Within HSE06, zinc substituting for cadmium (Zn_Cd) in CdHg2STe2 in Cm (1 out of 6) is found to have a calculated largest eigenvalue gap in the neighborhood of the Fermi level of 0.626 eV and a calculated HOMO-LUMO energy gap ΔEHL of 0.626 eV.
Platinum substituting for indium (Pt_In) in InNbO4 in P2/c (1 out of 8) was studied in r2SCAN+rVV10 (remark: doubtful), where its calculated largest eigenvalue gap in the neighborhood of the Fermi level equals 1.407 eV.
Sc4C3 in I-43d was studied in HSE06, where its calculated largest eigenvalue gap in the neighborhood of the Fermi level equals 1.062 eV and its calculated HOMO-LUMO energy gap ΔEHL equals 1.062 eV.
A neutral phosphorus-on-indium antisite (P_In) (site 2 of 2) in In3AlP2As2 in C2 (supercell of 32 atoms) was studied in HSE06 (remark: doubtful), where its calculated largest eigenvalue gap in the neighborhood of the Fermi level equals 0.209 eV and its net spin magnetization integrated over the cell equals 0.000 Bohr magnetons.
As measured, CuC4NH3I (P-1) has a band gap of 2.28 eV (powder, diffuse reflectance). CuC4NH3I in P-1 was studied in PBEsol+D3(BJ), where its calculated largest eigenvalue gap in the neighborhood of the Fermi level equals 0.737 eV and its calculated HOMO-LUMO energy gap ΔEHL equals 0.737 eV.
Aluminum substituting for mercury (Al_Hg) (site 2 of 2) in MgCd3Hg2Te6 in C2 (1 out of 6) was studied in HSE06, where its calculated largest eigenvalue gap in the neighborhood of the Fermi level equals 1.181 eV and its calculated HOMO-LUMO energy gap ΔEHL equals 0.000 eV.
Manganese substituting for zinc (Mn_Zn) in LiNbO3-type ZnGeO3 (1 out of 8) was studied in HSE06, where its calculated largest eigenvalue gap in the neighborhood of the Fermi level equals 2.458 eV, its calculated HOMO-LUMO energy gap ΔEHL equals 2.458 eV, its net spin magnetization integrated over the cell equals 5 Bohr magnetons and its largest atomic spin magnetic moment equals 4.306 Bohr magnetons.
Within HSE06, a neutral germanium-on-silicon antisite (Ge_Si) (next to 3 Ge and 1 Sn) in Si2GeSn in P1 (supercell of 32 atoms) is found to have a calculated largest eigenvalue gap in the neighborhood of the Fermi level of 0.321 eV and a calculated HOMO-LUMO energy gap ΔEHL of 0.321 eV.
Within HISS, a neutral selenium monovacancy (V_Se) (site 1 of 2) in a sheet of Mo2SSe2Te (supercell of 36 atoms) is found to have a calculated largest eigenvalue gap in the neighborhood of the Fermi level of 1.350 eV and a calculated HOMO-LUMO energy gap ΔEHL of 1.350 eV.
A neutral native oxygen interstitial (O_i) in MgLa2TiO6 in C2/m (supercell of 30 atoms) was studied in HSE06, where its calculated largest eigenvalue gap in the neighborhood of the Fermi level equals 5.006 eV and its calculated HOMO-LUMO energy gap ΔEHL equals 5.006 eV.
Bromine substituting for sulfur (Br_S) (site 1 of 5) in a sheet of TiMo2S5Se (1 out of 15) was studied in r2SCAN, where its calculated largest eigenvalue gap in the neighborhood of the Fermi level equals 0.758 eV and its calculated HOMO-LUMO energy gap ΔEHL equals 0.000 eV.
Within HSE06, Si substituting for C in LiCO2 in P21/c (25% Si) is found to have a calculated largest eigenvalue gap in the neighborhood of the Fermi level of 4.864 eV and a calculated HOMO-LUMO energy gap ΔEHL of 4.864 eV.
Ge8SSe5Te2 in Pm was studied in LDA, where its calculated largest eigenvalue gap in the neighborhood of the Fermi level equals 0.715 eV and its calculated HOMO-LUMO energy gap ΔEHL equals 0.715 eV.
Tellurium substituting for sulfur (Te_S) (next to 4 Cd) in Cd4HgS2Se3 in P1 (1 out of 6) was studied in PBEsol, where its calculated largest eigenvalue gap in the neighborhood of the Fermi level equals 0.246 eV and its calculated HOMO-LUMO energy gap ΔEHL equals 0.246 eV.
Within HSE06, iridium substituting for titanium (Ir_Ti) in ilmenite-type NiTiO3 (1 out of 8) (remark: not the ground state; doubtful) is found to have a calculated largest eigenvalue gap in the neighborhood of the Fermi level of 1.680 eV, a calculated HOMO-LUMO energy gap ΔEHL of 1.040 eV, a net spin magnetization integrated over the cell of 15 Bohr magnetons and a largest atomic spin magnetic moment of 1.702 Bohr magnetons.
Silicon substituting for tin (Si_Sn) (site 2 of 2) in BeCdSn2As4 in I-4 (1 out of 8) was studied in DD-RSH-CAM, where its calculated largest eigenvalue gap in the neighborhood of the Fermi level equals 0.878 eV and its calculated HOMO-LUMO energy gap ΔEHL equals 0.878 eV.
Within PBEsol, silver substituting for copper (Ag_Cu) in YCuSTe in R-3m (12.5% Ag-doped) is found to have a calculated largest eigenvalue gap in the neighborhood of the Fermi level of 1.069 eV and a calculated HOMO-LUMO energy gap ΔEHL of 1.069 eV.
Experiment gives undoped ZnMoO4 (wolframite, P2/c) a band gap of 3.22 eV. Manganese substituting for zinc (Mn_Zn) in monoclinic ZnMoO4 (1 out of 4) was studied in WC (remark: doubtful), where its calculated largest eigenvalue gap in the neighborhood of the Fermi level equals 0.668 eV.
When InGaZnO4 (R-3m) is measured, the band gap is 3.5 eV (single crystal). InGaZnO4 in R3m was studied in HSE06, where its calculated largest eigenvalue gap in the neighborhood of the Fermi level equals 3.034 eV and its calculated HOMO-LUMO energy gap ΔEHL equals 3.034 eV.
CaMgGe in P4/nmm was studied in HSEsol, where its calculated largest eigenvalue gap in the neighborhood of the Fermi level equals 0.539 eV and its calculated HOMO-LUMO energy gap ΔEHL equals 0.539 eV.
Within HSE06, chlorine substituting for selenium (Cl_Se) in KAcSeTe in R3m (1 out of 7) is found to have a calculated largest eigenvalue gap in the neighborhood of the Fermi level of 2.424 eV, a net spin magnetization integrated over the cell of 1 Bohr magnetons and a largest atomic spin magnetic moment of 0.065 Bohr magnetons.
Within AK13, MgHgSe2 in P21/m is found to have a calculated largest eigenvalue gap in the neighborhood of the Fermi level of 1.374 eV and a calculated HOMO-LUMO energy gap ΔEHL of 1.374 eV.
A neutral As-on-Cd antisite in Cs2SrCdAs2 in P-4m2 (48-atom cell) was studied in r2SCAN, where its calculated largest eigenvalue gap in the neighborhood of the Fermi level equals 0.284 eV and its calculated HOMO-LUMO energy gap ΔEHL equals 0.284 eV.
Within r2SCAN, a neutral rubidium monovacancy (V_Rb) in FrRb2TaTe4 in I-42m (supercell of 32 atoms) is found to have a calculated largest eigenvalue gap in the neighborhood of the Fermi level of 1.726 eV and a calculated HOMO-LUMO energy gap ΔEHL of 0.000 eV.